formula; symmetry; system; theory; volume [Å3/atom]; experiment
wurtzite GaSb; P63mc; -; DFT-LDA; 27.6; -
chalcopyrite MgSiP2; I-42d; -; GGA-PBE; 21.2; volume = 20.65 Å³/atom (diffraction)
InGaAlP3; C222_1, orthorhombic; -; GGA-PBEsol; 21.9; -
ZrSnO4; Pmn2_1, orthorhombic; -; CHGNet 0.3.0 (machine-learned potential); 13.0; -
ordered Al0.75In0.25N; Pm-3m, cubic; under 6 GPa pressure; PET-OMAD-S (machine-learned potential); 9.4; -
TiMoCo; Ima2, orthorhombic; -; DFT-LDA; 13.4; -
Ru3Pd2Ge2Si3; Cmmm, orthorhombic; under 1.5 GPa pressure; MACE-MPA-0 (machine-learned potential); 13.6; -
Sr2HfSnO6; P4/mmm, tetragonal; starting from the P4mm structure; MACE-MPA-0 (machine-learned potential); 14.0; -
Ti4SiN3; P6_3/mmc, hexagonal; -; GGA-PBEsol; 10.7; -
BAs; P63/mmc; -; PET-OMat-S (machine-learned potential); 12.7; BAs (F-43m): volume = 13.63 Å³/atom (diffraction)
Ga2AlN3; Immm, orthorhombic; under uniaxial strain of -1% in the [001] direction; CHGNet 0.3.0 (machine-learned potential); 9.4; -
CsCl-type RbI; -; -; GGA-PBE; 45.2; RbI (Fm-3m): volume = 49.47 Å³/atom (diffraction)